formula & symmetry & system & experiment & method & remark & result \\
\hline
Co2FeCd & P4/mmm & - & - & DFT (PBEsol) & - & density of states within about 0.2 eV of the Fermi level 0.883 states/eV per atom; mean Fermi velocity 2.516 10⁵ m/s; spin polarisation near the Fermi level -47.03 %; largest spin moment on one atom 2.592 μB \\
BBiSc$_3$ & Pm-3m, #221 & - & - & DFT-LDA & - & bulk modulus 89 GPa \\
CdGe$_2$O$_7$Sn & C2, #5 & -0.8% (001) biaxial strain & - & r2SCAN+rVV10 & - & computed band gap 2.61 eV \\
Sn2GeSiO8 & P2/m & -1% biaxial strain in the (001) plane & - & DFT (PBEsol) & - & lattice constant a 4.499 Å; lattice constant b 2.979 Å; lattice constant c 9.215 Å; density 6.268 g/cm³; mean distance to the nearest neighbour 1.879 Å; shortest distance from Ge to its first shell of neighbours 1.891 Å \\
PSe$_3$Sn & C2/m, #12 & - & - & rev-vdW-DF2 & doubtful: the gap is so narrow that the bands may be inverted & hole mass (harmonic mean over directions) 0.399 m_e \\
Li2Pt7Pd7 & Cm & +0.8% biaxial strain in the (010) plane & - & PET-OMat-S (machine-learned potential) & - & volume 15.1 Å³ per atom \\
AgHf$_2$ & Cmcm, #63 & - & - & DFT (PBE) & - & volume 20.5 Å³ per atom \\
Cu$_2$NiZn & P4/mmm, #123 & uniaxial [001] strain of -1.5% & unstrained Cu2NiZn (P4/mmm): volume 12.01 Å³/atom (diffraction) & DFT (PBEsol) & - & volume 11.4 Å³ per atom \\
ordered MoSe$_{0.25}$Te$_{1.75}$ & P3m1, #156 & - & - & DFT-LDA & - & bulk modulus 45 GPa \\
fcc HNi & - & - & - & AM05 & - & computed band gap 0.00 eV \\
rutile O$_2$V & P4$_2$/mnm, #136 & - & - & DFT-LDA & - & density of states within about 0.2 eV of the Fermi level 0.768 states/eV per atom \\
CoGeNiSi & Pm, #6 & - & - & MACE-MPA-0 (machine-learned potential) & - & volume 12.6 Å³ per atom \\